First-principles data

Nb5WV4 (space group P4/mmm) / PET-OMat-S (machine-learned potential) / mean atomic volume: 16.2 A^3/atom
Pd4Cu5 (space group I4/mmm) / MACE-MPA-0 (machine-learned potential) / mean atomic volume: 13.7 A^3/atom
BaGa2PbO6 (space group R-3) / B1WC / mean atomic volume: 15.3 A^3/atom
PdAuCu3 (space group C2/c) / MACE-MPA-0 (machine-learned potential) / mean atomic volume: 14.0 A^3/atom
monoclinic NaNiO2, +0.75% biaxial strain in the (001) plane / LDA / mean atomic volume: 9.4 A^3/atom; vs expt.: unstrained NaNiO2 (C2/m): volume = 9.98 Å³/atom (diffraction)
Ba2InSbO6 (space group P4/mmm) / PBEsol / mean atomic volume: 14.4 A^3/atom
Pd2Co3Pt2Ni (space group I-4m2), -0.75% biaxial strain in the (100) plane / EAM (force field) / mean atomic volume: 12.8 A^3/atom
Ta2Cr2AlC3 (space group P63/mmc), +1% biaxial strain in the (0001) plane / PET-OMat-S (machine-learned potential) / mean atomic volume: 11.7 A^3/atom
In2NbVO8 (space group P2) / CHGNet 0.3.0 (machine-learned potential) / mean atomic volume: 12.1 A^3/atom
In5GaP4Sb2 (space group Pmm2), -0.8% biaxial strain in the (010) plane / r2SCAN / mean atomic volume: 27.3 A^3/atom
fcc Ni / r2SCAN / mean atomic volume: 10.5 A^3/atom; vs expt.: volume = 10.94 Å³/atom (diffraction)
Fe3Ir (space group P4/mmm), +2.4% biaxial strain in the (001) plane / TM / mean atomic volume: 12.7 A^3/atom
BaCdPCl (space group R3m) / PET-MAD-S 1.6 (machine-learned potential) / mean atomic volume: 29.6 A^3/atom
Al2TiO5 (space group Pnnm), +2% biaxial strain in the (010) plane / PBEsol / mean atomic volume: 12.0 A^3/atom
PbSnO3 (space group I4/mcm), +1.5% biaxial strain in the (001) plane / HSE06 / mean atomic volume: 13.7 A^3/atom; vs expt.: unstrained PbSnO3 (Fd-3m): volume = 15.39 Å³/atom (diffraction)
Au2SnSb (space group P4/mmm) / MS-PBEl / mean atomic volume: 22.7 A^3/atom
GaAsO4 (space group C2/m) / PBEsol / mean atomic volume: 11.1 A^3/atom; vs expt.: GaAsO4 (P3121): volume = 13.63 Å³/atom (293 K, diffraction)
Mn2FeCoC4 (space group I-4), -2.4% uniaxial strain along [001] / HSE06 (remark: doubtful) / mean atomic volume: 10.2 A^3/atom
tetragonal BaMoO4 / optPBE-vdW / mean atomic volume: 17.2 A^3/atom; vs expt.: volume = 16.67 Å³/atom (298 K, diffraction)
MgCd3Zn2Te6 (space group P3m1) / HSE06 / mean atomic volume: 32.9 A^3/atom
AlGaSnBi2 (space group P4/nmm) / PBEsol / mean atomic volume: 25.6 A^3/atom
In2Al4As5P (space group P3m1) / SevenNet-l3i5 (machine-learned potential) / mean atomic volume: 25.0 A^3/atom
ReW3S7Te (space group P3m1) / SCAN+rVV10 / mean atomic volume: 18.9 A^3/atom
Ti2W10Al3Cu (space group Fmm2) / CHGNet 0.3.0 (machine-learned potential) / mean atomic volume: 15.7 A^3/atom
In5GaN3Sb3 (space group P3m1) / PBEsol / mean atomic volume: 20.9 A^3/atom
ordered Mg0.2Hg0.8Se0.2Te0.8 (space group Imm2) / SOGGA / mean atomic volume: 32.8 A^3/atom
Sr2ScBiO6 (space group Fm-3m) / TM / mean atomic volume: 14.2 A^3/atom
C7H6ClNO4S (space group P-1) / rVV10 / mean atomic volume: 10.8 A^3/atom; vs expt.: volume = 11.39 Å³/atom (298 K, diffraction)
Fr2AsOF5 (space group I4mm) / r2SCAN+D4 / mean atomic volume: 21.4 A^3/atom
CuAuSn8 (space group C222), +0.8% biaxial strain in the (010) plane / PBEsol / mean atomic volume: 24.2 A^3/atom
SbCl5 (space group P21/c), at 2 GPa / r2SCAN+D4 / mean atomic volume: 24.5 A^3/atom; vs expt.: SbCl5 (P21/c) at ambient pressure: volume = 27.27 Å³/atom (diffraction)
Sc4Ni6SnGe3 (space group Pm) / r2SCAN / mean atomic volume: 15.3 A^3/atom